| Compound | Symmetry | System | expt. | Functional | Remark | Result |
|---|---|---|---|---|---|---|
| HfGeSi<sub>2</sub>O<sub>8</sub> | No. 3 | - | - | PBE | - | energy of formation -2.5 eV/atom |
| InGaS<sub>2</sub> | No. 160 | +2% biaxial strain in the (0001) plane, other dimensions held | - | MACE-MPA-0+D3(BJ) (machine-learned potential) | - | lowest optical phonon at the zone centre (negative if imaginary) 65.72 cm⁻¹ |
| MgZn<sub>3</sub>S<sub>3</sub>Te | No. 156 | -1.5% uniaxial strain along [11-20] | - | HSE06 | - | calculated smallest direct gap 1.249 eV |
| InSi<sub>2</sub>N | No. 194 | - | - | MACE-MPA-0 (machine-learned potential) | doubtful: it relaxed to a cell whose proportions differ from the given one's by over 8% | lowest optical phonon at the zone centre (negative if imaginary) -411.2 cm⁻¹ |
| cubic perovskite BiAlO<sub>3</sub> | - | - | - | PBE | doubtful: it includes the strain energy of another functional's geometry | energy of formation -2.0 eV/atom |
| Mg2TlCd | F-43m | - | - | PET-MAD-S 1.6 (machine-learned potential) | - | elastic constant C11 20.59 GPa; elastic constant C12 41.82 GPa; elastic constant C44 4.14 GPa |
| Pb3Cd2Se5 | C2/m | -1% biaxial strain in the (001) plane | - | HSE06@PBE | - | calculated smallest direct gap 1.481 eV |
| Sn5MgO6 | P4mm | - | - | PBE0@PBE | - | calculated smallest direct gap 2.648 eV |
| MoMn<sub>2</sub>Si | No. 225 | - | - | PBEsol | - | lowest optical phonon at the zone centre (negative if imaginary) 205.8 cm⁻¹ |
| cubic LaAlO<sub>3</sub> | No. 221 | +3% uniaxial strain along [110] | unstrained LaAlO3 (R-3c): band gap = 5.6 eV (single crystal, optical measurement) | HSE06 | - | calculated smallest direct gap 4.641 eV |
| Na<sub>2</sub>MgSn | No. 194 | +1% uniaxial strain along [0001] | unstrained Na2MgSn (P63/mmc): volume = 27.85 Å³/atom (293 K, diffraction) | PBEsol | - | volume 27 Å³/atom |
| BaSnO<sub>3</sub> | No. 74 | -0.8% uniaxial strain along [001] | - | PBEsol | - | longest distance from Sn to its first shell of neighbours 2.068 Å |